Computed values

Formula & Space group & System & Theory & V/N [Å³/atom] & experiment \\
\hline
MoMgY2O6 & P21/c & - & r²SCAN & 11.7 & - \\
TiAl3-type Pt3Ta & - & - & r²SCAN & 15.6 & Pt3Ta (Pmmn): volume 15.39 Å³/atom (diffraction) \\
ZrBa2PoO6 & Fm-3m & - & r²SCAN & 16.0 & - \\
Ag4P3 & C2/m & - & r2SCAN+rVV10 & 18.1 & - \\
CsAg & Pm-3m & - & r²SCAN & 43.6 & - \\
TiAl2InO6 & P63/m & - & r2SCAN+U & 11.9 & - \\
Sn6Ag3As & P-4 & - & r²SCAN & 28.6 & - \\
Co2Sb2O5 & P21/c & - & r2SCAN+U+rVV10 & 13.2 & - \\
CdMgSi & P3 & - & r²SCAN & 21.2 & - \\
CoGe3 & Cmce & no spin & r²SCAN & 15.5 & - \\
Sn3Se5 & C2/m & - & r2SCAN+rVV10 & 27.0 & - \\
Hg2CuPtPd2 & P4mm & - & r²SCAN & 16.1 & - \\
Ag4BaO3 & P-1 & - & r²SCAN & 17.1 & - \\
Pd3CoSe & P21 & - & r²SCAN & 15.2 & - \\
RuRhBiO6 & P21/m & spin polarisation off & r2SCAN+rVV10 & 11.6 & - \\
Ba2GeSiP4 & P1 & - & r²SCAN & 26.2 & - \\
NbHf2Li2N5 & P-1 & spin polarisation off & r²SCAN & 11.0 & - \\
WCo2Na2O6 & R3m & - & r2SCAN+U & 13.2 & - \\
V2AgAl & P4/nmm & - & r²SCAN & 14.9 & - \\
ZnAl2Se4 & P-42c & - & r²SCAN & 28.1 & ZnAl2Se4 (I-4): volume 23.58 Å³/atom (diffraction) \\
SnCrF7 & P21 & - & r2SCAN+U+rVV10 & 12.9 & - \\
TaSi & Pnma & - & r²SCAN & 15.2 & - \\
Ir2K3O6F3 & R-3c & - & r²SCAN & 15.4 & - \\
MnSO5H & C2/c & - & r2SCAN+U & 11.0 & - \\
SnTa4As5 & C2/m & - & r2SCAN+rVV10 & 18.6 & - \\
Mn4Rh2AlGe & I4mm & - & r²SCAN & 14.0 & - \\
VNi2O4 & I41/amd & - & r2SCAN+U & 10.2 & - \\
Ga3LaO3 & P-1 & - & r²SCAN & 16.6 & - \\
Bi3ScAs4 & Pc & - & r2SCAN+rVV10 & 26.3 & - \\
Mg3GaN3 & C2/m & - & r²SCAN & 12.1 & - \\
Zr2AlNi2N5 & Cm & - & r²SCAN & 11.1 & - \\
Al2Cu2O5 & Pna21 & - & r²SCAN & 9.3 & - \\